Computed values

At the DFT-r2SCAN level, ScGaHfO5 in Pnma shows a net magnetic moment of 0.00 μB per atom.

At the DFT-r2SCAN level, RuCu3Si3 in P21/m shows a formation energy of -0.06 eV per atom.

At the DFT-HSE06 level, Ag$_2$Se in P4/nmm, No. 129 shows a volume of 26.6 Å³ per atom. As measured, Ag2Se (P212121) has a volume of 19.80 Å³/atom (diffraction).

At the DFT-r2SCAN level, Ba2TiSiP4 in C2 shows a net magnetic moment of 0.00 μB per atom.

According to r²SCAN+rVV10, MgMn$_2$Rh$_2$P$_4$ in P2$_1$/m, No. 11 has a largest atomic moment of 3.56 μB, a magnetisation of 0.00 T, a size of the spin polarisation at Fermi level of 0.00 % and a lead of parallel spins over the best other order of -80 meV per magnetic atom.

According to r²SCAN+U, GaAlZrO$_5$ in P2$_1$/c, No. 14 (no spin) has a volume of 10.1 Å³ per atom.

At the DFT-r2SCAN level, a (101)-oriented Mn$_3$Co surface in P4/mmm, No. 123 shows a surface energy of 2.17 J/m².

At the DFT-r2SCAN level, Mn$_4$Rh$_2$GaSi in P$\bar{4}$m2, No. 115 shows a volume of 13.4 Å³ per atom.